Computed values

With r2SCAN, we obtain for the (0001) surface plane of Co₃Ta (space group #194) (8.2 Å thin film) an average DOS within approximately ±0.2 eV of the Fermi level of 0.776 states/eV per atom, an electron spin polarization in an energy window around EF of -60.39 % and a largest atomic spin magnetic moment of 1.408 μB. Calculations on S_F (2-fold site) in Tl₄LiF₅ (space group #87) (1/15 substitution) with AM05 (remark: doubtful: it includes the strain energy of another functional's geometry) yield an energy of substitution of 5.3 eV. With r2SCAN, we obtain for Pb_P in skutterudite IrP₃ (1/24 substitution) a calculated energy gap between occupied and unoccupied states of 0.000 eV. As measured, KAsF6 (R-3m) has a volume of 14.11 Å³/atom (diffraction). With PBEsol, we obtain for KAsF₆ (space group #166) a V/N of 15 A^3/atom. With LDA, we obtain for TiNiSi4 (space group C2/m) an average DOS within approximately ±0.4 eV of the Fermi level of 0.361 states/eV per atom. With WC, we obtain for Pb₄MgSe₅ (space group #12) a hole effective mass (harmonic mean over directions) of 0.176 m_e. With r2SCAN, we obtain for the (10-11) surface plane of Bi₂Zn₂Ba (space group #164) (3.6 Å thin film) a calculated direct band gap of 0.633 eV. With r2SCAN, we obtain for V_Ni× (site 1 of 2) in Ni₂LiIO₆ (space group #146) (vs. pure elements, 40 atoms/cell) a ΔEf of 4.1 eV. With RS-DDH, we obtain for GaLiK₂F₆ (space group #225) a calculated largest Eg near the Fermi energy of 12.13 eV and a calculated energy gap between occupied and unoccupied states of 12.13 eV. Calculations on the (100) surface plane of MoTi₄C₄ (space group #87) (13.5 Å thin film) with HSE06 (remark: doubtful: it includes the strain energy of another functional's geometry) yield a surface energy σ of 2.7 J/m². With r2SCAN+rVV10, we obtain for As_S in Na₂K₂SSe (space group #99) (1/4 substitution) a calculated largest Eg near the Fermi energy of 1.823 eV and a calculated energy gap between occupied and unoccupied states of 0.000 eV. Calculations on the (0001) surface plane of CdO (space group #194) (9.5 Å thin film) with OFR2 yield a valence band maximum below the vacuum level of 5.2 eV. Calculations on the (11-20) surface plane of WHfSi₂C₄ (space group #156) (4.8 Å thin film) with r2SCAN yield a workfunction of 4.0 eV. With LDA, we obtain for the (010) surface plane of ZnY₆Se₅ (space group #12) (18.2 Å thin film) a workfunction of 3.1 eV. Calculations on Mn_Mg in NiMgN (space group #131) (1/8 substitution) with r2SCAN (remark: doubtful) yield an average DOS within approximately ±0.4 eV of the Fermi level of 0.363 states/eV per atom, an electron spin polarization in an energy window around EF of -56.84 %, a cell spin magnetic moment of 2.876 μB and a largest atomic spin magnetic moment of 3.334 μB. With PBEsol+D3(BJ), we obtain for Si_P in H₆PNO₄ (space group #122) (1/4 substitution) a cell spin magnetic moment of 1 μB.